DFT results

[DFT (PBEsol)] Sn5O6 (space group P21/c) (remark: doubtful: it includes the strain energy of another functional's geometry): heat of formation = -1.44 eV per atom
[DFT (PBE)] Zr3TiNb2N6 (space group Pm), +2% uniaxial strain along [100]: volume = 11.4 Å³/atom
[DFT (PBEsol)] AgAl (space group R-3m), +1.2% (0001) biaxial strain: unit-cell parameter a = 2.955 Å, cell length c = 13.07 Å, crystallographic density Dx = 6.793 g/cm3, mean nearest-neighbor separation = 2.768 Å, shortest bond length from Ag to its first coordination sphere = 2.768 Å, longest Ag bond length in the first coordination shell = 2.955 Å
[PBE+U] CsFeO₈W₂ (space group P-3c1): net magnetization = 0.42 μ_B/atom
[Stillinger-Weber (force field)] ordered Cd₀.₅Zn₀.₅S (space group R3m), -1% (10-10) biaxial strain: lowest zone-center optical phonon frequency (negative if imaginary) = 104.0 1/cm
[r2SCAN meta-GGA] Al₃CuIn₂O₈ (space group Cm), +1.6% (001) biaxial strain: net magnetization = 0.01 μ_B/atom
[GW (G0W0 from PBE)] ordered MgS₀.₅Se₀.₅ (space group P4/mmm), +0.75% uniaxial deformation along [110]: calculated minimum direct band gap = 3.543 eV
[MACE-MPA-0 (machine-learned potential)] FeMn₂Sb (space group F-43m): G_VRH = 57.58 GPa, E_VRH = 149.1 GPa, elastic stiffness coefficient c11 = 151.6 GPa, elastic stiffness coefficient c12 = 105.8 GPa, elastic stiffness coefficient c44 = 104.8 GPa, Voigt-Reuss-Hill Poisson ratio ν_VRH = 0.295
[r2SCAN meta-GGA] WNbCo6 (space group P4/mmm), +3.6% biaxial strain in the (001) plane: volume = 11.9 Å³/atom
[DFT (PBE)] ordered In₀.₅Ga₀.₅S₀.₇₅Se₀.₂₅ (space group Pm): unit-cell parameter a = 4.993 Å, b lattice parameter = 3.880 Å, cell length c = 10.27 Å, crystallographic density Dx = 4.543 g/cm3, mean nearest-neighbor separation = 2.471 Å, conventional unit cell angle β = 90.73 deg
[DFT-LDA] HfO₂ (space group P4₂/nmc) (remark: doubtful: it includes the strain energy of another functional's geometry): energy relative to the Pca21 phase = 24.11 meV atom⁻¹
[r2SCAN meta-GGA] GeSi2 (space group P-3m1): volume = 21.0 Å³/atom
[DFT (PBE)] MgO₃Zn₂ (space group P3m1): heat of formation = -1.81 eV per atom
[DFT (PBEsol)] Ti2PtCu (space group P4/mmm): heat of formation = -0.46 eV per atom
[DFT (PBE)] C₃GeSi₄ (space group P-43m), +0.5% uniaxial deformation along [111]: E(ε) − E(0) = 0.225 meV atom⁻¹, tension-positive uniaxial stress = 1.477 GPa
[r²SCAN+D4] As₂B₄NP (space group Pmm2), under 4.5 GPa: calculated band gap = 0.00 eV
[r2SCAN meta-GGA] α-N₄Si₃: volume = 10.4 Å³/atom; vs lab value: volume 10.49 Å³/atom (diffraction)
[PET-OMat-S (machine-learned potential)] Sr2PdO3 (space group Immm), +2.4% biaxial strain in the (001) plane: volume = 16.1 Å³/atom; vs lab value: unstrained Sr2PdO3 (Immm): volume 15.05 Å³/atom (diffraction)
[DFT-LDA] As₄Ba₃Sn₂ (space group P2₁/c), +3.6% uniaxial deformation along [001]: longest Sn bond length in the first coordination shell = 2.798 Å, mean transverse strain ε_trans = -1.069 %
[r2SCAN meta-GGA] Sr2MnFeO5 (space group Fmmm): calculated band gap on the k-point mesh, which may exceed the true gap (0 if below 0.1 eV) = 0.00 eV
[HSE03] O₆Si₂Ti (space group C222): calculated band gap = 5.77 eV
[DFT (PBEsol)] 3R-MoS₂ (space group R3m), +1% (0001) biaxial strain (remark: doubtful): me* = 0.66 m₀; vs lab value: MoS2 (P63/mmc): electron mass 0.85 m_e (approximate, electron-doped surface layer, density of order 1e13 cm-2, ARPES)
[r2SCAN meta-GGA] O₇SSi₂Zr₂ (space group Cm): crystallographic density Dx = 4.287 g/cm3, mean nearest-neighbor separation = 1.747 Å, unit-cell parameter a = 9.301 Å, cell length c = 6.099 Å, conventional unit cell angle β = 127.7 deg, average distance from the Zr site to the atoms in its nearest-neighbour shell = 2.259 Å
[DFT (PBEsol)] CGeSi₂ (space group R3m): volume = 14.8 Å³/atom
[r2SCAN meta-GGA] As₂Sc₂Se₂Zr (space group Pmmm): density of states within about 0.2 eV of the Fermi energy = 0.360 states/eV per atom
[PET-MAD-S 1.6+D3(BJ) (machine-learned potential)] 4H-CSi (space group P6₃mc), initial symmetry P63mc: energy relative to the R3m phase = 2.45 meV atom⁻¹
[r2SCAN meta-GGA] AgCd2AlTe4 (space group P1): volume = 33.1 Å³/atom
[DFT (PBE)] BiCl3, sheet, +1.2% biaxial strain in its plane: IP = 7.39 eV
[SevenNet-l3i5 (machine-learned potential)] CoMn₃Ni₈ (space group P4/mmm) (remark: without LO-TO splitting): maximum zone-center phonon frequency (no LO-TO splitting) = 285 1/cm
[GLLB-SC] spinel CdS₄Y₂ (space group Fd-3m), -3% (001) biaxial strain: me* = 0.27 m₀
[MACE-MPA-0 (machine-learned potential)] NiPdSi₄ (space group R-3m) (remark: doubtful: it relaxed to a cell whose proportions differ from the given one's by over 8%): elastic stiffness coefficient c44 = 40.18 GPa, Voigt-Reuss-Hill Poisson ratio ν_VRH = 0.401, isotropic aggregate VP = 6.061 km/s, speed of sound (shear waves, polycrystal) = 2.469 km/s, Debye temperature from elastic constants = 338.0 K
[DFT (PBE)] YAH (AlO₃Y), +4.5% (11-20) biaxial strain: volume = 12.6 Å³/atom; vs lab value: unstrained AlO3Y (P63/mmc): volume 12.34 Å³/atom (diffraction)